CaV₂O(PO₄)₂ [Pnma], at a temperature of 300 K | r²SCAN+U | cubic forces at classical thermal displacements percent of harmonic 13 | four phonon percent of heat carrying phonons scattering 23 | tunnelling percent of conductivity 34
Ag₂ZnSiS₄ [Pc] | r²SCAN | band gap's slope at 300 K -0.42 meV/K | band gap's zero point shift -122 meV | band gap's shift at 300 K -198 meV | band gap's change from 0 to 300 K -76 meV | mean electronic permittivity 5.80
PdBr2 [C2/c], electrons | r²SCAN + spin-orbit coupling (remark: The undoped crystal's own electrons and holes change the coefficient by 10 μV/K or more up to 10¹⁹ per cm³ at 900 K, and the second set's often at heavier doping and lower temperature too. Those values hang on the gap, and on giving electrons and holes the same relaxation time. r2SCAN usually makes a gap too narrow. HSE06 gives these bands a gap of 1.84 eV) | highest power factor over relaxation time (with a coefficient of at least 100 microvolt per K, 300 K) 10 ×10¹⁰ W/(m K² s)
HfTa₂ [P6₃/mmc] | r²SCAN | resistivity at 300 K 130 μΩ cm
Mn₃O₂F₄ [P4₂/mnm], at a temperature of 300 K | r²SCAN+U | lattice thermal conductivity within one 100 nm grain (a) 5.2 W/(m K) | lattice thermal conductivity within one 100 nm grain (b) 5.2 W/(m K) | lattice thermal conductivity within one 100 nm grain (c) 8.2 W/(m K)
NbO2F [Cc] | r²SCAN | static dielectric constant 50 [experiment: NbO2F (alloy, Pm-3m): static permittivity 80 (film, impedance analyser)]
InSe₃ [P1] | HSE06 + spin-orbit coupling | undoped Seebeck coefficient (900 K) -550 μV/K
Ba2ZnSbAs [P21/m] | r²SCAN+rVV10 | rms displacement at 298 K (Sb, a) 0.125 Å | rms displacement at 298 K (Sb, b) 0.099 Å | rms displacement at 298 K (Sb, c) 0.129 Å | rms displacement at 298 K (As, a) 0.120 Å | rms displacement at 298 K (As, b) 0.108 Å | rms displacement at 298 K (As, c) 0.121 Å
Fe₃OF₅ [C2/m], at a temperature of 600 K | r²SCAN+U | frequency below which heat is carried (50%) 75 cm-1 | frequency below which heat is carried (90%) 207 cm-1
defect chalcopyrite HgGa2S4 [I-4], electrons | r²SCAN + spin-orbit coupling | highest power factor over relaxation time (300 K) 1.9 ×10¹⁰ W/(m K² s) | highest power factor over relaxation time (600 K) 5.2 ×10¹⁰ W/(m K² s) | highest power factor over relaxation time (900 K) 13 ×10¹⁰ W/(m K² s)
ordered Sr₀.₅Ca₀.₅SnO₃ [Pmn2₁] | r²SCAN | nearest neighbours (Sn–O) 2.06 Å | nearest neighbours (Ca–O) 2.37 Å | nearest neighbours (Sr–O) 2.46 Å
Ba(O₂)₂ [P2₁/c] | r²SCAN and HSE06 | static dielectric constant 8
La2SnS5 [Pbam] | r²SCAN | static dielectric constant 24
SnGeMoO₆ [P4₂nm] | r²SCAN and HSE06 | elastic constant (C11) 301 GPa | elastic constant (C12) 199 GPa | elastic constant (C13) 166 GPa | elastic constant (C33) 473 GPa | elastic constant (C44) 91.4 GPa | elastic constant (C66) 220 GPa
SrHfN₂ [P4/nmm] | r²SCAN | isochoric specific heat at 298 K 0.275 J/(g K)
FeZr₆Cl₁₄ [Cmce] | r²SCAN+rVV10 | isochoric specific heat at 298 K 0.439 J/(g K)
Ta₄NbW [P4/mmm] | r²SCAN | phonon energy below which half of the resistivity at 77 K lies 14 meV
Ag2HgGeTeS3 [Cm] | r²SCAN+rVV10 | energy above hull 41 meV/atom | cohesive energy 3.08 eV/atom | density 6.06 g/cm³ | formation energy with spin-orbit coupling -0.219 eV/atom
HfCoP [Pnma], p-type carriers | r²SCAN + spin-orbit coupling (remark: The undoped crystal's own electrons and holes change the coefficient by 10 μV/K or more up to 10²¹ per cm³ at 300 K, up to 10²¹ at 600 K and up to 10²¹ at 900 K, and the second set's often at heavier doping and lower temperature too. Those values, of which some even have their sign reversed, hang on the overlap, and on giving electrons and holes the same relaxation time. r2SCAN can close a real gap. HSE06 gives these bands no gap) | Seebeck coefficient at 900 K (doping 1e+18 per cm³) -39 μV/K | Seebeck coefficient at 900 K (doping 1e+19 per cm³) -38 μV/K | Seebeck coefficient at 900 K (doping 1e+20 per cm³) -34 μV/K | Seebeck coefficient at 900 K (doping 1e+21 per cm³) 16 μV/K
V₄S₉Br₄ [P4/nmm], at a temperature of 300 K | r²SCAN+rVV10 | median speed (heat carriers along the best direction) 1.4 km/s | median lifetime (heat carriers along the best direction) 14 ps
ordered Ba₀.₅Sr₀.₅S [R3̄m], conduction-band electrons | HSE06 + spin-orbit coupling | Seebeck coefficient at 600 K (doping 1e+18 per cm³) -588 μV/K | Seebeck coefficient at 600 K (doping 1e+19 per cm³) -390 μV/K | Seebeck coefficient at 600 K (doping 1e+20 per cm³) -201 μV/K | Seebeck coefficient at 600 K (doping 1e+21 per cm³) -63 μV/K
CdZnSeS [R3m] | r²SCAN | electronic permittivity 6.12 | ionic permittivity 3.83 | refractive index 2.47 | birefringence 0.027 | reflectance below the gap 0.180 | electronic polarisability 14.4 Å³ per formula unit
In₂Se₃ [Cc] | r²SCAN+rVV10 and r²SCAN (remark: signs depend on the cell's orientation) | piezoelectric stress coefficient (e31) -0.09 C/m² | piezoelectric stress coefficient (e32) -0.12 C/m² | piezoelectric stress coefficient (e33) 0.19 C/m² | piezoelectric stress coefficient (e35) 0.02 C/m²
half-Heusler ErPtSb, p-type carriers | r²SCAN + spin-orbit coupling (remark: The undoped crystal's own electrons and holes change the coefficient by 10 μV/K or more up to 10¹⁸ per cm³ at 300 K, up to 10¹⁹ at 600 K and up to 10¹⁹ at 900 K, and the second set's often at heavier doping and lower temperature too. Those values hang on the gap, and on giving electrons and holes the same relaxation time. In the DFT code and without spin-orbit coupling, HSE06 gives these bands a gap of 0.67 eV) | Seebeck coefficient at 600 K (doping 1e+18 per cm³) 58 μV/K | Seebeck coefficient at 600 K (doping 1e+19 per cm³) 234 μV/K | Seebeck coefficient at 600 K (doping 1e+20 per cm³) 107 μV/K
Ag2Al2Te3S [C2], holes | HSE06 + spin-orbit coupling | Seebeck coefficient at 900 K (doping 1e+18 per cm³) 683 μV/K | Seebeck coefficient at 900 K (doping 1e+19 per cm³) 486 μV/K | Seebeck coefficient at 900 K (doping 1e+20 per cm³) 298 μV/K | Seebeck coefficient at 900 K (doping 1e+21 per cm³) 144 μV/K
TmAgTe2 [P-421m] | HSE | electronic permittivity 9.24 | refractive index 3.04 | birefringence 0.130 | reflectance below the gap 0.255 | electronic polarisability 19.8 Å³ per formula unit
SrZnOsO₅ [P1̄] | r²SCAN | calculated band gap 0.0 eV
ScWN₃ [P2₁/m], at a temperature of 600 K | r²SCAN | median speed (heat carriers along the worst direction) 2.0 km/s | median lifetime (heat carriers along the worst direction) 10 ps
β-Y₂NCl₃, at a temperature of 300 K | r²SCAN | lattice thermal conductivity (a) 1.2 W/(m K) | lattice thermal conductivity (b) 7.3 W/(m K) | lattice thermal conductivity (c) 2.2 W/(m K)
CsYbS₂ [R3̄m], at a temperature of 300 K | r²SCAN+rVV10 | frequency below which heat is carried in 100 nm grains (50%) 64 cm-1 | frequency below which heat is carried in 100 nm grains (90%) 106 cm-1
ordered Sr₀.₅Ca₀.₅O [P4/mmm], p-type carriers | HSE06 + spin-orbit coupling | Seebeck coefficient at 300 K (doping 1e+18 per cm³) 665 μV/K | Seebeck coefficient at 300 K (doping 1e+19 per cm³) 469 μV/K | Seebeck coefficient at 300 K (doping 1e+20 per cm³) 287 μV/K | Seebeck coefficient at 300 K (doping 1e+21 per cm³) 148 μV/K
RhSeF [P3m1], p-type carriers | r²SCAN + spin-orbit coupling (remark: The undoped crystal's own electrons and holes change the coefficient by 10 μV/K or more up to 10¹⁸ per cm³ at 900 K, and the second set's often at heavier doping and lower temperature too. Those values hang on the gap, and on giving electrons and holes the same relaxation time. r2SCAN usually makes a gap too narrow. HSE06 gives these bands a gap of 1.67 eV) | Seebeck coefficient at 900 K (doping 1e+18 per cm³) 460 μV/K | Seebeck coefficient at 900 K (doping 1e+19 per cm³) 448 μV/K | Seebeck coefficient at 900 K (doping 1e+20 per cm³) 260 μV/K | Seebeck coefficient at 900 K (doping 1e+21 per cm³) 118 μV/K